First-principles data

D019 MoCo3, Cd on the Mo site, on 1 of 6 sublattice sites; r²SCAN; cell parameter a 5.075 Å; c lattice constant 4.168 Å; average distance from the impurity site to the 12 nearest atoms 2.597 Å; per-atom volume change ΔV/V_0 2.462 %
Au8Ag3Al2 (space group Cmmm); r²SCAN (remark: doubtful: the k-mesh, or the interpolation on it, may be too coarse); cell parameter a 7.450 Å; lattice constant b 15.03 Å; c lattice constant 4.271 Å
zinc diarsenide (space group P21/c), Pb on the Zn site (site 2 of 2), on 1 of 8 sublattice sites; r²SCAN; cell parameter a 9.553 Å; lattice constant b 7.798 Å; c lattice constant 8.032 Å; average distance from the impurity site to the 4 nearest atoms 2.882 Å; per-atom volume change ΔV/V_0 3.620 %
Ca2SnS4 (space group Pbam); HSE06; cell parameter a 7.073 Å; lattice constant b 11.45 Å; c lattice constant 3.943 Å; ρ 3.403 g/cm³; avg. NN distance r_NN 2.619 Å; smallest interatomic separation 2.477 Å [lab value: Ca2SnS4 (orthorhombic, Pnma): density = 2.9256 g/cm³ (calculated from X-ray cell)]
G-phase Ti6Co7Al16, W on the Ti site, on 1 of 6 sublattice sites; GGA-PBEsol; cell parameter a 11.63 Å; average distance from the impurity site to the 16 nearest atoms 2.910 Å; per-atom volume change ΔV/V_0 -0.806 %
AlB2-type yttrium disilicide; r²SCAN (remark: doubtful: the k-mesh, or the interpolation on it, may be too coarse); cell parameter a 4.081 Å; c lattice constant 3.980 Å [lab value: a = 3.85, c = 4.14 Å (diffraction)]
Ba2CaB2S6 (space group C2/m); HSE06; cell parameter a 11.52 Å; lattice constant b 6.550 Å; c lattice constant 8.066 Å; ρ 3.296 g/cm³; avg. NN distance r_NN 2.163 Å; conventional-cell β 118.9 °
spinel MgTi2O4; r²SCAN; cell parameter a 8.454 Å [lab value: a = 8.474 Å (spinel, powder)]
VPt8 (space group I4/mmm), Ge on the Pt site (next to 10 Pt and 2 V), on 1 of 24 sublattice sites; GGA-PBEsol; cell parameter a 8.267 Å; c lattice constant 3.880 Å; average distance from the impurity site to the 12 nearest atoms 2.732 Å; per-atom volume change ΔV/V_0 0.093 %
TiRhPtAu (space group I-4m2); r²SCAN; cell parameter a 3.995 Å; c lattice constant 7.649 Å; ρ 14.77 g/cm³; avg. NN distance r_NN 2.765 Å; smallest interatomic separation 2.765 Å
Ti3Ni4Si4 (space group C2/m), Hf on the Ti site (6-fold site), on 1 of 9 sublattice sites; r²SCAN; cell parameter a 7.310 Å; lattice constant b 12.14 Å; c lattice constant 3.707 Å; average distance from the impurity site to the 6 nearest atoms 2.701 Å; per-atom volume change ΔV/V_0 0.767 %
Ti4P3 (space group I-43d), S substituting for P, 1 in 12; r²SCAN; cell parameter a 7.409 Å; average distance from the impurity site to the 8 nearest atoms 2.589 Å; per-atom volume change ΔV/V_0 -0.112 %